C10H12N2NiO6S2 (P-1): theory against experiment

Volume: calculated: r2SCAN+rVV10 9.37 Å³/atom | expt.: 10.11 Å³/atom (296 K, diffraction)